Crystal & Symmetry & System & Functional & Remark & E_vac − EF [eV] & experimental value \\
\hline
1T-TiSe2 & P-3m1 & sheet, 1 layer & PBE+rVV10L & - & 5.3 & - \\
niobium selenide NbSe2 & P6_3/mmc & two-dimensional crystal, 4 layers & DFT (PBE) & - & 5.6 & NbSe2 (P63/mmc): work function = 5.9 eV \\
RuO2 & P42/mnm & (001) surface, 6.2 Å film & DFT (PBE) & - & 4.5 & RuO2 (P42/mnm): work function = 5.1 eV \\
Ag-Al compound AgAl5 & P2/m & (001)-oriented surface, 20.8 Å film & PBE+D3(BJ) & - & 4.3 & - \\
Mn-Zn-Al compound Mn2ZnAl & P4/mmm & (110)-oriented surface, 7.7 Å film & DFT (PBEsol) & - & 4.5 & - \\
titanium palladium germanide TiPdGe & P-62m & (10-10)-oriented surface, 18.9 Å film & DFT (PBEsol) & - & 4.4 & - \\
Au-In-Ga compound Au2InGa2 & P6_3/mmc & (0001)-oriented surface, 12.8 Å film & r2SCAN meta-GGA & doubtful & 4.2 & - \\
La3ScGe3 & P-6m2 & (11-20) surface, 7.0 Å film & DFT (PBE) & - & 3.4 & - \\
TaNbAsP & Imm2 & (010) surface, 6.9 Å film & DFT (PBEsol) & - & 4.8 & - \\
orthorhombic Te2W & - & two-dimensional crystal, 1 layer & PBE+D3(BJ) & - & 4.3 & Te2W (Pmn21): work function = 4.9 eV ((001) face, laser ARPES) \\
Mo & - & (001) film, about 8 Å thick & DFT (PBEsol) & - & 4.1 & - \\
L10 NiPt & P4/mmm & (110) surface, 17.1 Å film & vdW-DF-cx & - & 5.1 & - \\